Calculated properties

[PBE] trigonal MoSSe in P-3m1, No. 164, freestanding sheet, layer count 2 (remark: doubtful): ionization energy = 5.86 eV
[HSE06] alpha-HgI2 in P42/nmc, sheet, 3 layers: ionization energy = 6.55 eV
[PBE] zinc-blende gallium(III) arsenide, (110) slab, 6.0-Å-thick slab: electron affinity = 4.75 eV; vs measured: electron affinity = 4.07 eV (single crystal, (110) face, photoelectric threshold minus gap)
[PBEsol] orthorhombic FeNiB2 in Pmn2_1, No. 31, (010) slab, 5.1-Å-thick slab (remark: doubtful): density of states within about 0.2 eV of the Fermi level = 0.799 states/eV per atom
[PBEsol] tetragonal lithium hydride in I4/mmm, No. 139, manganese atom occupying a lithium lattice site, (001)-oriented, in-plane biaxial strain of -1%, 1 of 27 sites doped: lattice constant a = 2.781 Å, lattice constant c = 3.957 Å, mean distance from the doped site to its 6 nearest neighbours = 1.720 Å, change in volume per atom = -0.637 %
[LDA] trigonal TaWN2 in P3m1, No. 156, (11-20) slab, 4.5-Å-thick slab: work function = 3.61 eV
[HSE06@PBE] rhombohedral GaAlO3 in R3c, No. 161, (11-20) slab, 7.4-Å-thick slab: theoretical band gap = 3.80 eV; vs measured: GaAlO3 (alloy, R-3c): band gap = 6.45 eV (film, XPS energy-loss onset)
[HSE06@PBE] δ-gallium(II) selenide, freestanding sheet, layer count 3: ionization energy = 5.70 eV; vs measured: GaSe (phase not stated): ionisation energy = 5.4 eV